Compound	Symmetry	System	Theory	Remark	Result	experiment
GaAlN2	Pmn21	-	PET-OMat-S (machine-learned potential)	-	Debye temperature Θ<sub>D</sub> from the average sound velocity 744.2 K	-
In2 S3	R-3m	+0.75% biaxial strain parallel to (0001)	PBE+D3(BJ)	-	average volume per atom 22.3 Å³ per atom	unstrained In2 S3 (R-3c): volume = 21.83 Å³/atom (diffraction)
CsMnCl3	R-3m	+3% uniaxial strain along [1-100]	DFT (PBEsol)	not the ground state; doubtful	reciprocal of the direction-averaged inverse hole effective mass 1.338 mₑ	-
Bi1 O3 Ru1	R3c	+3% biaxial strain parallel to (0001)	r2SCAN meta-GGA	-	average DOS within approximately ±0.2 eV of the Fermi level 0.606 states/eV per atom; elastic strain energy 23.04 meV per atom; mean biaxial stress (tension positive) 10.37 GPa	-
C2 Ta1 W1	P4/mmm	+3.6% (100) biaxial strain, out-of-plane dimension fixed	DFT (PBE)	doubtful	elastic strain energy 61.91 meV per atom	-
ZrCuSi2	P4/nmm	-1% biaxial strain in the (001) plane	PET-MAD-S 1.6 (machine-learned potential)	-	average volume per atom 15.3 Å³ per atom	-
Al1 As3 Ga2	Cc	-	PET-OMAD-S (machine-learned potential)	-	arithmetic mean of the Voigt and Reuss shear moduli 36.74 GPa; E<sub>VRH</sub> 92.69 GPa; highest phonon frequency at q = 0 for the cell used in the calculation 342.7 cm⁻¹; total energy with respect to the Imm2-ordered phase -0.039 meV per atom	-
As1 Na1 Se2	R-3m	lattice fixed to that of AgAsSe<sub>2</sub>	HSE03	-	calculated band gap 1.09 eV	unstrained As1 Na1 Se2 (Pc): band gap = 1.75 eV (powder, optical absorption edge)